Calculated properties

TaWS2Se2 in P3m1, -0.75% biaxial strain in the (0001) plane
functional: vdW-DF-C09
theoretical band gap: 0.00 eV

rock-salt SrTe
functional: DFT-PBEsol
density: 4.938 g/cm³
mean distance to the nearest neighbour: 3.308 Å
lattice constant a: 6.615 Å
mean distance from the Sr site to its 6 nearest neighbours: 3.308 Å
expt.: density 4.83 g/cm³ (rock-salt), a = 6.66 Å (cF8)

Sr2HfSnO6 in P4/mmm, at 6 GPa
functional: HSE06@PBE
theoretical smallest direct gap: 5.266 eV

orthorhombic C2O6Sn in C222, orthorhombic
functional: DFT-PBE
volume: 12.3 Å³ per atom

tetragonal AuHf2InO6 in P4/mmm, tetragonal
functional: DFT-PBE
density: 9.383 g/cm³
mean distance to the nearest neighbour: 2.192 Å
lattice constant a: 4.048 Å
lattice constant c: 8.259 Å
mean distance from the Au site to its 12 nearest neighbours: 3.084 Å

cubic AgF6MnRb2 in Fm-3m, cubic, [111] axis strained uniaxially by +0.8%
functional: PET-OMat-S (machine-learned potential)
energy relative to the unstrained cell: 0.143 meV/atom
uniaxial stress, positive in tension: 0.334 GPa

orthorhombic CaFeOS in Cmc21, orthorhombic, biaxially strained by -1.5% in the (001) plane
functional: DFT-PBE
volume: 16.7 Å³ per atom
expt.: unstrained CaFeOS (P63mc): volume 17.29 Å³/atom (293 K, diffraction)

tetragonal InN4Sc2Y in I-4m2, tetragonal, biaxially strained by +2% in the (001) plane
functional: DFT-PBE
energy relative to the unstrained cell: 9.588 meV/atom
mean in-plane stress, positive in tension: 5.868 GPa

GeTe, sheet, +1% biaxial strain in its plane
functional: rSCAN
ionization potential: 4.54 eV

rhombohedral Co2Fe2Ni in R3m, rhombohedral
functional: SevenNet-0 (machine-learned potential)
shear modulus (Hill average): 52.54 GPa
Young's modulus (Hill average): 135.0 GPa
elastic constant C11: 173.3 GPa
elastic constant C12: 47.60 GPa
elastic constant C13: 47.96 GPa
elastic constant C33: 348.3 GPa

orthorhombic NbS5Ta in Amm2, orthorhombic, 6 GPa
functional: DFT-PBE
longest distance from S to its first shell of neighbours: 2.518 Å
change in volume: -7.119 %

Mg2C in Fm-3m
functional: DFT-r2SCAN
lattice constant a: 5.415 Å
density: 2.536 g/cm³
mean distance to the nearest neighbour: 2.345 Å
expt.: density 2.503 g/cm³ (cubic)